{"formula": "InVO4", "sg": "Cmcm", "case": "at 5 GPa", "xc": "PET-MAD-S 1.6+D3(BJ) (machine-learned potential)", "volume per atom [A^3/atom]": 12.6, "experiment": "InVO4 (Cmcm) at ambient pressure: volume 13.53 Å³/atom (diffraction)"}
{"formula": "MgGeO3", "sg": "Pbca", "xc": "CAM-B3LYP", "min. optical phonon freq. at Γ (imag. as negative) [cm^-1]": 61.83}
{"formula": "Y2CuAgSe4", "sg": "C2/m", "case": "C2/m order with 100% unlike pairs", "xc": "optB88-vdW", "remark": "doubtful: it includes the strain energy of another functional's geometry", "relative energy vs. Pm ordering [meV per atom]": 4.062}
{"formula": "NaAgZnSnS₄", "sg": "I4̄", "case": "+2% (100) biaxial strain", "xc": "PET-OMAD-S (machine-learned potential)", "volume per atom [A^3/atom]": 23.4}
{"formula": "SrPb2Te3", "sg": "P-3m1", "case": "on the lattice of SrSn2Te3", "xc": "PET-OMat-S (machine-learned potential)", "G_Hill [GPa]": 20.89, "Hill Young's modulus EH [GPa]": 53.77, "C11 [GPa]": 68.84, "C12 [GPa]": 22.69, "C13 [GPa]": 34.79, "C33 [GPa]": 56.72}
{"formula": "VRuCo₂", "sg": "P4/mmm", "xc": "PET-OMat-S (machine-learned potential)", "remark": "without LO-TO splitting", "highest optical phonon frequency at Γ [cm^-1]": 241}
{"formula": "Fe2Rh4InGa", "sg": "P4/mmm", "xc": "r²SCAN", "average DOS within approximately ±0.2 eV of the Fermi level [states/eV per atom]": 0.377, "spin polarization around the Fermi energy [%]": -39.33, "largest single-site spin moment (m_max) [μB]": 3.322}
{"formula": "In₄Al₂P₃Sb₂As", "sg": "R3", "xc": "HSE", "a-axis lattice constant [angstrom]": 7.306, "lattice parameter c [angstrom]": 21.01, "ρ_calc [g/cm³]": 4.744, "⟨dNN⟩ [angstrom]": 2.553, "shortest bond length from Sb to its first coordination sphere [angstrom]": 2.650, "longest Sb–X distance (X = first-shell neighbor) [angstrom]": 2.761}
{"formula": "Pb₃Hg₃S₂Se₄", "sg": "Cm", "xc": "SevenNet-l3i5 (machine-learned potential)", "bulk modulus B [GPa]": 25}
{"formula": "CdSbS2Cl", "sg": "C2/m", "xc": "SOGGA", "reciprocal of the direction-averaged inverse hole effective mass [m₀]": 0.974}
{"formula": "Ti₃Te", "sg": "Pm3̄n", "case": "+2% [001] uniaxial strain, lateral dimensions fixed", "xc": "HSE", "theoretical energy band gap [eV]": 0.00}
{"formula": "Rh₂Al₃", "sg": "P3̄m1", "xc": "PBEsol+DMFT", "max. long-lived d moment (PM state) [μB]": 0.043, "highest instantaneous on-site magnetic moment of the d electrons [μB]": 1.095, "quasiparticle mass renormalization": 1.043}
{"formula": "Mn₂FeIr₂CoAl₂", "sg": "P4̄m2", "xc": "GGA-PBEsol", "polycrystalline transverse sound velocity [km/s]": 2.976, "ΘD (elastic) [K]": 428.7}
{"formula": "Co₆NiTa₂Si₂", "sg": "P3m1", "xc": "HSE", "formation enthalpy [eV/atom]": 0.11}
{"formula": "Ta₃Pt₅", "sg": "Cmmm", "xc": "PET-OMat-S (machine-learned potential)", "min. optical phonon freq. at Γ (imag. as negative) [cm^-1]": 80.15}
{"formula": "AgGaSe₂ (silver selenogallate)", "sg": "Pmn2₁", "xc": "r²SCAN", "average DOS within approximately ±0.4 eV of the Fermi level [states/eV per atom]": 0.059}
{"formula": "HfZr₄Zn", "sg": "P4/mmm", "xc": "r²SCAN", "theoretical energy band gap [eV]": 0.00}
{"formula": "Pd2AlPb3", "sg": "Fmm2", "xc": "optPBE-vdW", "formation enthalpy [eV/atom]": -0.19}
{"formula": "Sr2Mo2CP2", "sg": "C2/m", "xc": "MACE-MPA-0 (machine-learned potential)", "formation enthalpy [eV/atom]": -0.63}
{"formula": "Fe4CoPd2Ni", "sg": "I4/mmm", "xc": "GGA-PBEsol", "G_Hill [GPa]": 89.57, "Hill Young's modulus EH [GPa]": 234.8, "C11 [GPa]": 363.8, "C12 [GPa]": 79.60, "C13 [GPa]": 169.5, "C33 [GPa]": 294.9}
{"formula": "Na₂LiPSe₄", "sg": "I4̄", "xc": "TASK", "reciprocal of the direction-averaged inverse hole effective mass [m₀]": 1.057, "50th-percentile optical transition energy [eV]": 7.817}
{"formula": "Ir3Co", "sg": "I4/mmm", "case": "-1% uniaxial strain along [001]", "xc": "LDA", "remark": "doubtful", "strain energy [meV per atom]": 1.927, "σ (uniaxial, tension positive) [GPa]": -4.776}
{"formula": "α-tungstia", "sg": "P4/ncc", "case": "+1.5% [001] uniaxial strain, lateral dimensions fixed", "xc": "GGA-PBEsol", "remark": "doubtful: the reference from which the result counts may be unsound", "strain energy [meV per atom]": 0.220}
{"formula": "Cs₂NaFeClF₅", "sg": "I4mm", "xc": "r²SCAN", "largest single-site spin moment (m_max) [μB]": 4.223}